{"formula": "SrPtP₂ (strontium platinum phosphide)", "sg": "Cmcm", "xc": "PET-OMAD, quasi-harmonic to first order (on a structure that the potential relaxed and DFT didn't)", "average linear thermal expansion coefficient at room temperature (machine-learning potential) [ppm/K]": 12.4, "mean Grüneisen constant at room temperature using a machine-learned force field": 1.15, "α_a(300 K) from a machine-learned interatomic potential [ppm/K]": -1.8, "linear thermal expansivity parallel to b at room temperature (machine-learned force field) [ppm/K]": 28.1, "thermal expansion coefficient along the c axis at room temperature from a machine-learned potential [ppm/K]": 10.8}
{"formula": "intermetallic MgPt", "sg": "P2₁3", "case": "compare: structure", "measured": "formation enthalpy = -157 kJ/mol (give or take 0.022, at 298 K, by solution calorimetry)", "xc": "PBEsol", "PBEsol equilibrium volume [Å³ per atom]": 15.88, "E_form at the PBEsol level [eV/atom]": -0.658}
{"formula": "orthorhombic cadmium diphosphide", "measured": "volume = 23.07 Å³/atom (diffraction)", "xc": "r2SCAN", "volume per atom [Å³ per atom]": 23.4}
{"formula": "CdPt₃O₆ (cadmium platinum oxide)", "sg": "Cmmm", "xc": "r2SCAN", "volume per atom [Å³ per atom]": 11.7}
{"formula": "Zr₂Ni₂InSb (zirconium nickel indium antimonide)", "sg": "P4̄m2", "xc": "HSE06", "calculated band gap [eV]": 0.09}
{"formula": "Bi₂GeTe₄", "sg": "R3̄m", "measured": "band gap = 0.18 eV", "xc": "rev-vdW-DF2", "calculated smallest direct band-gap energy E_g,dir [eV]": 0.67}
{"formula": "SnGeRu₂Se₂", "sg": "Pm", "xc": "r2SCAN+rVV10", "net magnetization [μ_B/atom]": 0.00}
{"formula": "AlAuGeSe₄", "sg": "C2", "xc": "r2SCAN", "mass density [g/cm3]": 5.25, "energy above the convex hull of competing phases [meV per atom]": 35, "cohesive energy [eV/atom]": 3.49}